Computed values

compound; symmetry; system; method; remark; result; lab value
tetragonal RuCuAl₂; P4/mmm; -; PET-OMat-S (machine-learned potential); -; B0 154 GPa; -
hexagonal LiCaSn; P6₃/mmc; -; revPBE+D3(BJ); doubtful; density of states within about 0.2 eV of the Fermi energy 0.535 states/eV per atom; -
tetragonal Ba₂HfTaO₆; P4/mmm; -3.6% uniaxial strain along [001]; r2SCAN meta-GGA; -; calculated band-gap energy 0.00 eV; -
alpha-cristobalite SiO2; P41212; -; Vashishta (force field); -; V/N 13.5 Å^3/atom; volume 14.36 Å³/atom (301 K, diffraction)